Calculations on As2Mg2Sr (C2/m) with HSE06 hybrid DFT yield a calculated band gap of 1.9 eV.

With HSE12s, we obtain for BaCaSe6 (Amm2) a calculated band gap of 1.0 eV.

With HSE06 hybrid DFT, we obtain for Ga5P2Sb3 (I-4m2) (in the Al5P2Sb3 lattice) a calculated band gap of 0.8 eV. Measurements on GaP0.40Sb0.60 (alloy, zinc blende, F-43m) find a band gap of 1.04 eV (film, 300 K, spectroscopic ellipsometry).

With SG4, we obtain for Mg2S3Te3Zn4 (P3m1) a calculated band gap of 0.4 eV.